Computed values

Calculations on C6H8Cl6Cu2N4 (P-1) with M11 (remark: not the ground state) yield a largest local magnetic moment (spin contribution) of 0.738 Bohr magnetons.
With RPA@PBEsol, we obtain for beta-IrTi (Pm-3m) (remark: doubtful: it includes the strain energy of another functional's geometry) a formation energy from the elements of -0.78 eV atom⁻¹.
Calculations on InAl2PtSr3Ge2 (Amm2) with PET-OMAD-S (machine-learned potential) yield a cell volume per atom of 22.9 Å^3/atom.
Calculations on CrNb3RuN5 (Imm2) with WC yield a near-Fermi-level density of states (DOS, window half-width ≈ 0.2 eV) of 0.451 states/eV per atom, a spin polarisation near the Fermi level of 17.33 % and a largest local magnetic moment (spin contribution) of 2.745 Bohr magnetons.
With HSEsol, we obtain for ScZrNi4Al2 (P-6m2) a min. optical phonon freq. at Γ (imag. as negative) of 114.9 cm-1.
With DFT (LDA), we obtain for NiPdCo2Fe4 (P4mm) (under an applied pressure of 2 GPa) a net magnetic moment μ of 1.89 Bohr magnetons per atom.
Calculations on Al4Ag2PtIr (P4mm) with hybrid DFT (HSE06) yield a cell volume per atom of 15.2 Å^3/atom.
With SCAN+rVV10, we obtain for marcasite CoN2 a net magnetic moment μ of 0.18 Bohr magnetons per atom.
With MS1, we obtain for Bi2SrO6 (P-31m) (under uniaxial strain of +3% in the [11-20] direction, other dimensions fixed) an onset energy of strong light absorption (abs. coeff. 10/μm) of 2.403 eV, a spectral reflectance at 589 nm of 19.21 %, a RI at 589 nm of 2.525, an extinction coefficient at 589 nm of 0.276, a RI at 193 nm of 2.139 and an extinction coefficient at 193 nm of 0.640.
With BEEF-vdW, we obtain for TiS (P63/mmc) a near-Fermi-level density of states (DOS, window half-width ≈ 0.2 eV) of 0.645 states/eV per atom and a Fermi velocity averaged over the Fermi surface of 2.562 10⁵ m/s.
With PET-OMat-S+D3(BJ) (machine-learned potential), we obtain for La8As4Sb3P (I4/mmm) (+4.5% uniaxial strain along [001], other dimensions held) a strain energy per atom of 24.94 meV per atom and a tension-positive uniaxial stress of 5.368 GPa.
Calculations on HgBaGe (P6_3/mmc) (in the unit cell of BaHgSn) with DFT (r2SCAN) yield a mean nearest-neighbour (NN) spacing of 3.153 Å and a mean bond length between the Ge site and its 3 nearest neighbours of 2.857 Å.
Calculations on LaPdAs (I41md) with DFT (r2SCAN) yield a D_calc of 7.787 g/cm^3, a mean nearest-neighbour (NN) spacing of 2.736 Å, a cell parameter a of 4.224 Å, a c lattice constant of 15.31 Å and a mean bond length between the Pd site and its 3 nearest neighbours of 2.496 Å.
With PET-OMat-S (machine-learned potential), we obtain for Cu3AgCo3 (I4mm) a shear modulus (VRH average) of 53.89 GPa, a VRH-averaged elastic modulus E of 144.2 GPa, a C11 of 246.2 GPa, a C12 of 77.91 GPa, a C13 of 128.8 GPa and a C33 of 172.8 GPa.
With TM, we obtain for Ag4SnBi (F-43m) a formation energy from the elements of 0.01 eV atom⁻¹.
With DFT (r2SCAN), we obtain for NiPb2F6 (P-3m1) a net magnetic moment μ of 0.22 Bohr magnetons per atom.
With DFT-PBEsol, we obtain for MoAu3Te4 (P-43m) a D_calc of 8.835 g/cm^3, a mean nearest-neighbour (NN) spacing of 2.673 Å, a cell parameter a of 6.082 Å and a mean bond length between the Au site and its 4 nearest neighbours of 2.666 Å.
With N12, we obtain for Cu2LuO4 (I4_1/a) a net magnetic moment μ of 0.13 Bohr magnetons per atom.
Calculations on Ni3Mo (Pmmm) with DFT-PBEsol yield a cell volume per atom of 11.6 Å^3/atom. When Ni3Mo (Pmmn) is measured, the volume is 11.90 Å³/atom (diffraction).
With DFT-PBEsol, we obtain for Al2Ru2La2C (C2/m) a near-Fermi-level density of states (DOS, window half-width ≈ 0.2 eV) of 0.601 states/eV per atom.
With DFT (r2SCAN), we obtain for Al2Au2SeS3 (C2) a B_0 of 35 GPa.
With DFT (LDA), we obtain for PuGa (Cmmm) a cell volume per atom of 18.6 Å^3/atom.
Calculations on ScPtNiCu (Pmmm) with hybrid DFT (HSE06) (remark: doubtful: it includes the strain energy of another functional's geometry) yield a formation energy from the elements of -0.71 eV atom⁻¹.
Calculations on AlNiTlF6 (P312) with DFT (r2SCAN) yield a cell volume per atom of 15.3 Å^3/atom.